{"compound": "Ga2AlN2P", "space_group": "#156", "system": "at 15 GPa", "method": "PBEsol+D3(BJ)", "density of states within about 0.2 eV of the Fermi energy [states/eV per atom]": 0.101}
{"compound": "SC16 GaAs", "space_group": "Pa-3", "system": "-4.5% uniaxial strain along [111], other dimensions held", "method": "rSCAN", "strain energy per atom [meV per atom]": 19.97, "uniaxial tensile stress (negative in compression) [GPa]": -6.923}
{"compound": "Mg3Pt2In2", "space_group": "#166", "method": "r2SCAN+rVV10", "E_f [eV/atom]": -0.62}
{"compound": "LaCeMn2Al6", "space_group": "Fm-3m", "method": "MACE-MPA-0 (machine-learned potential)", "bulk modulus B_0 [GPa]": 96}
{"compound": "MgLaNi2As2", "space_group": "#164", "method": "PET-OMat-S (machine-learned potential)", "V/N [A^3/atom]": 17.5}
{"compound": "VTiTaB3", "space_group": "Imm2", "system": "on the lattice of VTiTaC3", "method": "PBEsol", "density of states within about 0.2 eV of the Fermi energy [states/eV per atom]": 0.259}
{"compound": "Mg6TiSe8", "space_group": "#225", "method": "SevenNet-l3i5 (machine-learned potential)", "longitudinal sound velocity v_l (polycrystalline) [km/s]": 4.618, "transverse elastic wave velocity in the polycrystal [km/s]": 2.545, "θ_D from elastic constants [K]": 301.8}
{"compound": "Ca2Ir4InGe3", "space_group": "#115", "method": "HSEsol", "calculated E_gap [eV]": 0.00}
{"compound": "YRuPt", "space_group": "Imma", "method": "PBEsol", "V/N [A^3/atom]": 17.7}
{"compound": "WMo2TaO8", "space_group": "#10", "method": "PBEsol", "V/N [A^3/atom]": 11.1}
{"compound": "Ca2MnZnO2SeS", "space_group": "#156", "method": "HSE06", "magnetization M [Bohr magnetons per atom]": 0.62}
{"compound": "MgCd4Zn3S8", "space_group": "#156", "system": "+0.8% uniaxial strain along [0001]", "method": "MACE-MPA-0 (machine-learned potential)", "V/N [A^3/atom]": 23.6}
{"compound": "Ru4IrNiAl6", "space_group": "#99", "method": "SevenNet-l3i5 (machine-learned potential)", "bulk modulus B_0 [GPa]": 199}
{"compound": "magnesium metagermanate", "space_group": "#148", "system": "R-3 order with 62% unlike pairs", "method": "PBEsol", "energy measured from that of the R-3 ordering with an unlike-pair fraction of 25% [meV per atom]": 159.4}
{"compound": "CdSiP2", "space_group": "I-42d", "observed": "band gap = 2.2 eV", "method": "TASK", "calculated E_gap [eV]": 2.11}
{"compound": "HgTlN3O6", "space_group": "R3", "method": "SevenNet-l3i5 (machine-learned potential)", "G_VRH [GPa]": 3.95, "VRH Young's modulus [GPa]": 10.87, "C11 [GPa]": 16.63, "C12 [GPa]": 10.63, "C13 [GPa]": 15.54, "C33 [GPa]": 25.78}